Computed values

We ran r2SCAN on Cs<sub>2</sub>BaH<sub>4</sub> in I4/mmm and found that its V/N is 30.0 Å3/atom.
We ran rev-vdW-DF2 on RuO<sub>4</sub> in C2/c (at p = 6 GPa) and found that its V/N is 12.4 Å3/atom.
When Cd3Zn2Se2S2Te in Imm2 is calculated with PBEsol0, the V/N is 25.1 Å3/atom.
We ran PBEsol on zircon-type GdAsO<sub>4</sub> and found that its V/N is 13.5 Å3/atom.
We ran AM05 on BaPbNb<sub>2</sub>O<sub>6</sub> in Fm-3m (at p = 7.5 GPa) and found that its V/N is 13.0 Å3/atom.
We ran AM05 on Ti<sub>4</sub>MoPd in P4/mmm and found that its V/N is 15.5 Å3/atom.
When MgCd<sub>2</sub>Hg<sub>2</sub>Se<sub>5</sub> in I-4m2 (uniaxial strain ∥ [110]: -3.6%) is calculated with MACE-MPA-0 (machine-learned potential), the V/N is 29.8 Å3/atom.
When Li2MgGeSeS3 in P1 is calculated with PBEsol, the V/N is 21.4 Å3/atom.
We ran r2SCAN on MgZnCd2Te4 in Amm2 and found that its V/N is 33.1 Å3/atom.
We ran PET-OMAD-S (machine-learned potential) on Zn<sub>2</sub>SiO<sub>4</sub> phase II and found that its V/N is 11.4 Å3/atom. In the lab, Zn2SiO4 (R-3) shows a volume of 12.46 Å³/atom (diffraction).
We ran r2SCAN on La<sub>2</sub>Co<sub>2</sub>Al in Immm and found that its V/N is 20.6 Å3/atom.
We ran PBEsol on SrTaP<sub>2</sub>O<sub>8</sub> in C2/m and found that its V/N is 13.5 Å3/atom.
We ran PBEsol on BaCN2 in R-3m (+0.5% biaxial strain in the (0001) plane) and found that its V/N is 20.2 Å3/atom.
When LuScN2 in P3m1 is calculated with r2SCAN, the V/N is 12.3 Å3/atom.
We ran HSE06 on Cs<sub>3</sub>RbAu<sub>2</sub>P<sub>2</sub> in Pm and found that its V/N is 35.0 Å3/atom.
When V3Cr in Fm-3m is calculated with r2SCAN, the V/N is 12.7 Å3/atom.
We ran r²SCAN+D3(BJ) on Mo<sub>3</sub>S<sub>5</sub>Se in P3m1 and found that its V/N is 18.2 Å3/atom.
When Au2InScSe3S in P1 is calculated with PET-MAD-S 1.6 (machine-learned potential), the V/N is 24.6 Å3/atom.
When SrAuZnSi<sub>2</sub> in F222 is calculated with HSE06, the V/N is 19.4 Å3/atom.
We ran OFR2 on B8 AlP (at p = 4 GPa) and found that its V/N is 15.4 Å3/atom.
We ran PBEsol on Ti<sub>4</sub>NbWAl<sub>6</sub> in C2/m and found that its V/N is 15.7 Å3/atom.
We ran r²SCAN+D4 on In<sub>3</sub>Al<sub>2</sub>N<sub>2</sub>P<sub>3</sub> in R3m (uniaxial strain ∥ [1-100]: +1.2%) and found that its V/N is 19.2 Å3/atom.
We ran PET-MAD-S 1.6+D3(BJ) (machine-learned potential) on zircon-type YVO<sub>4</sub> and found that its V/N is 13.2 Å3/atom. As measured, it has a volume of 13.28 Å³/atom (diffraction).
We ran HSE06 on Pb<sub>5</sub>ZnSe<sub>6</sub> in C2/m and found that its V/N is 27.8 Å3/atom.
When Ta<sub>3</sub>WCo<sub>2</sub> in Fmm2 ((001) plane strained biaxially by -1.5%) is calculated with r²SCAN+rVV10, the V/N is 14.6 Å3/atom.
We ran r2SCAN on Ag<sub>2</sub>ZnGa in Fmmm and found that its V/N is 16.2 Å3/atom.
When KClF6 in R-3 (+0.75% uniaxial strain along [11-20]) is calculated with LDA, the V/N is 12.7 Å3/atom.
When NbZrS<sub>3</sub>Te in P3m1 is calculated with HSE06+D3(BJ), the V/N is 21.1 Å3/atom.
We ran PET-OMAD-S (machine-learned potential) on zincblende CoN (uniaxial strain ∥ [110]: -4.5%) and found that its V/N is 9.1 Å3/atom.
We ran PET-MAD-S 1.6 (machine-learned potential) on Al4Sb3As in R-3m (at 3 GPa) and found that its V/N is 21.3 Å3/atom.
When Ti2WCu6 in P6/mmm is calculated with MS2, the V/N is 12.8 Å3/atom.
We ran r2SCAN on delta-WN in P-6m2 and found that its V/N is 10.2 Å3/atom. In experiments on WN (P-6m2), the volume is 10.23 Å³/atom (diffraction).